DFT results

At the LDA level, GeCl2 [Pnma] shows a cell volume per atom of 26.4 Å^3/atom. According to LDA, orthorhombic Ga₂STe₂ [Imm2] (at 2 GPa) has a cell volume per atom of 25.7 Å^3/atom. According to WC, Ca2Au2PSb [P3m1] has a cell volume per atom of 22.2 Å^3/atom. According to r²SCAN, tetragonal Y₂ScZn₃ [P4/mmm] has a cell volume per atom of 21.2 Å^3/atom. According to GGA-PBEsol, monoclinic Rb₂YScSe₄ [P2/m] (+1.2% uniaxial strain along [001]) has a cell volume per atom of 28.3 Å^3/atom. At the GGA-PBEsol level, trigonal Ga₂AlPSb₂ [P3m1] (+1.5% uniaxial strain along [1-100]) shows a cell volume per atom of 26.1 Å^3/atom. According to BLYP, tetragonal Sr₂CaAl₃ [P4/mmm] has a cell volume per atom of 31.2 Å^3/atom. In the lab, unstrained Fe3Ga (Pm-3m) shows a volume of 12.67 Å³/atom (diffraction). At the HSE level, D019 Fe3Ga [P63/mmc] (-1.6% biaxial strain in the (10-10) plane) (remark: doubtful) shows a cell volume per atom of 12.8 Å^3/atom. According to GGA-PBEsol, ScZrV2Sb2 [I4mm] has a cell volume per atom of 18.9 Å^3/atom. According to MS1, cubic Ba₂CrNbS₆ [Fm3̄m] (remark: not the ground state) has a cell volume per atom of 22.7 Å^3/atom. At the PET-MAD-S 1.6 (machine-learned potential) level, LiVOsSn [F-43m] shows a cell volume per atom of 14.9 Å^3/atom. According to r²SCAN, Ca2NiPtN [P4/mmm] has a cell volume per atom of 17.3 Å^3/atom. According to GGA-PBEsol, tetragonal ordered In₀.₅Ga₀.₅BN₂ [I4̄2m] (+1.6% uniaxial strain along [001]) has a cell volume per atom of 9.2 Å^3/atom. Measurements on Mg2GeO4 (Fd-3m) find a volume of 10.01 Å³/atom (diffraction). At the WC level, cubic Mg₂GeO₄ [Fd3̄m] shows a cell volume per atom of 10.3 Å^3/atom. At the LDA level, tetragonal MnAl [P4/mmm] shows a cell volume per atom of 12.0 Å^3/atom. According to rev-vdW-DF2, trigonal BaTiNb₂O₈ [P3̄m1] (-1.5% uniaxial strain along [11-20]) has a cell volume per atom of 17.3 Å^3/atom. At the LDA level, monoclinic ordered TlBr₀.₆I₀.₄ [C2/m] shows a cell volume per atom of 36.0 Å^3/atom. According to r²SCAN, orthorhombic ordered Ga₀.₂Al₀.₈P₀.₂As₀.₈ [Imm2] (at 1.5 GPa) has a cell volume per atom of 21.9 Å^3/atom. According to GGA-PBEsol, tetragonal CoZn₃ [I4/mmm] has a cell volume per atom of 12.3 Å^3/atom. At the r²SCAN level, rhombohedral Na₃WO₃F₃ [R3] (+2.4% uniaxial strain along [0001]) shows a cell volume per atom of 13.3 Å^3/atom. According to r²SCAN, Be5SSe4 [R3m] has a cell volume per atom of 16.6 Å^3/atom. Experimentally, unstrained VCoSi (Pnma) has a volume of 12.23 Å³/atom (293 K, diffraction). According to PET-OMat-S (machine-learned potential), cubic VCoSi [F4̄3m] (+2.4% biaxial strain in the (001) plane) has a cell volume per atom of 13.7 Å^3/atom. According to GGA-PBEsol, rhombohedral Ca₄MgSe₅ [R3̄m] has a cell volume per atom of 24.2 Å^3/atom. At the OFR2 level, rhombohedral MgCd₂WO₆ [R3] shows a cell volume per atom of 11.6 Å^3/atom.